Computed values

## RbHgAlF6 (space group P312, no. 149)
N12 results
electron effective mass m*: 0.96 m_e

## RuPt (space group P4/mmm, no. 123)
HSE06 hybrid DFT results
DOS near E_F (about ±0.2 eV): 1.054 states/eV per atom
mean carrier speed at the Fermi energy: 5.836 10⁵ m/s

## Al3PSb2 (space group P3m1)
r2SCAN meta-GGA results
D_calc: 3.739 g/cm3
average nearest-neighbour interatomic distance: 2.529 Å
unit-cell edge length a: 4.190 Å
lattice parameter c: 20.76 Å
average of the 4 shortest interatomic distances from the Al site: 2.579 Å

## In3Sn2 (space group P-3m1, no. 164)
MACE-MPA-0 (machine-learned potential) results
C44: 13.22 GPa
polycrystalline Poisson's ratio ν (Hill average): 0.385
longitudinal sound velocity v_l (polycrystalline): 2.573 km/s
polycrystalline transverse sound velocity: 1.113 km/s
θ_D^el: 120.5 K

## PCl3 (space group P6_3, no. 173)
DFT-LDA results
calculated smallest direct gap: 3.493 eV

## NaSr2CsCl6 (space group R3), on the lattice of NaSr2TlCl6
r2SCAN meta-GGA results
average nearest-neighbour interatomic distance: 2.887 Å
average of the 6 shortest interatomic distances from the Cs site: 3.531 Å

## antiperovskite Sr3NSb
DFT (PBEsol) results
calculated band gap: 0.18 eV
measured: band gap = 1.15 eV (powder, diffuse reflectance)

## Ru2Al3 (space group I4/mmm)
OFR2 results
atomic volume: 13.4 Å^3/atom

## half-Heusler LiZnN
DFT (PBEsol) results
polycrystalline Poisson's ratio ν (Hill average): 0.204
longitudinal sound velocity v_l (polycrystalline): 7.078 km/s
polycrystalline transverse sound velocity: 4.314 km/s
θ_D^el: 668.4 K

## NiW3B4 (space group Cm), +3.6% shear strain between [100] and [010]
r2SCAN+rVV10 results
DOS near E_F (about ±0.2 eV): 0.343 states/eV per atom
ΔE vs. the undeformed cell: 7.949 meV atom⁻¹
τ: 7.159 GPa

## α-cristobalite GeO2
DFT-LDA results
remark: without LO-TO splitting
highest-frequency Γ mode without LO–TO splitting: 874 1/cm
measured: GeO2 (rutile, P42/mnm): highest zone-centre phonon = 870 cm⁻¹ (single crystal, nonpolarized backscattering Raman)

## TaCrC (space group P3m1, no. 156), +1.5% biaxial strain in (11-20), no Poisson relaxation
PET-OMat-S (machine-learned potential) results
lowest Γ-point phonon frequency excluding acoustic modes (imaginary reported as negative): 157.7 1/cm